DFT results

ZnSbAs₂ in Cm, No. 8 by r²SCAN → lowest q = 0 optical phonon frequency ν_opt (minus sign if imaginary) 61.01 1/cm
CaRuSn in P4/nmm by PBEsol+SOC (remark: doubtful: it includes the strain energy of another functional's geometry) → formation energy per atom -0.39 eV/atom
Sc-Pd-Ga compound ScPdGa in P6̄m2, No. 187 by HSE → bulk elastic modulus 109 GPa
CsRbLi4F6 in Cmmm by HSE06+BSE → refractive index n at 589 nm with electron-hole interaction 1.581
cesium sodium iridium chloride (Cs₂NaIrCl₆) in Fm3̄m, No. 225, uniaxial strain ∥ [110]: +1.6% by GGA-PBEsol → volume 26.8 Å^3/atom
2H-ScCuO₂, applied [0001]–[112̄0] shear of +3.38% by GGA-PBEsol → strain energy Es 0.852 meV atom⁻¹, shear stress σs 0.640 GPa
Sc-Ta compound ScTa₅ in P6̄2m, No. 189 by LAK → average DOS within approximately ±0.2 eV of the Fermi level 0.995 states/eV per atom
yttrium orthoaluminate (YAlO₃) in R3̄, No. 148 by TM → volume 11.3 Å^3/atom; vs expt.: YAlO3 (P63/mmc): volume = 12.34 Å³/atom (diffraction)